Calculated properties

Within DFT-r2SCAN, NbS in P-6m2 is found to have a lattice parameter a of 3.298 Å, a cell parameter along the c axis of 3.312 Å, a calculated density of 6.653 g/cm3, a mean nearest-neighbour distance of 2.523 Å and a shortest interatomic contact of 2.523 Å. Experiment gives it a = 3.32, c = 3.23 Å (WC type, S-poor, in equilibrium with Nb, X-ray powder diffraction).

The (111) surface of fluorite-type CoSi2 in Fm-3m (6.2 Å film) was studied in DFT (LDA), where its work function equals 5.25 eV. When CoSi2 (Fm-3m) is measured, the work function is 4.77 eV (photoemission in ultrahigh vacuum).

Within DFT-PBEsol, orthorhombic ordered In0.125Ga0.625Al0.25P0.75Sb0.25 in Fmm2 is found to have an average volume per atom of 22.7 Å³ per atom.

monoclinic BiSbSeTe2 in Pm was studied in DFT-r2SCAN (remark: doubtful: it includes the strain energy of another functional's geometry), where its E_f equals -0.25 eV/atom.

A (11-20) slab of trigonal CaAl2PbSi (calcium aluminum lead silicide) in P3m1 (4.3 Å thick film) was studied in DFT-PBE, where its conduction band minimum below the vacuum level equals 3.52 eV.

A (1 1 1) slab of cubic LaB6 (lanthanum boride) in Pm-3m (9.5 Å thick film) was studied in PW91, where its density of states N(E) averaged over approximately E_F ± 0.2 eV equals 0.085 states/eV per atom.

Within DFT-PBEsol, an aluminum substitutional on nickel in trigonal Co2NiSi6 (cobalt nickel silicide) in P-3m1 (substituted fraction x = 1/4) is found to have a lattice parameter a of 3.798 Å, a cell parameter along the c axis of 9.313 Å, a mean dopant–neighbour distance over the 8 closest atoms of 2.488 Å and a relative change in volume per atom of 2.575 %.

a (11-20)-oriented trigonal TaSi3C2Ge2 surface in P3m1 (6.7 Å thick film) was studied in DFT-r2SCAN, where its work function equals 4.81 eV.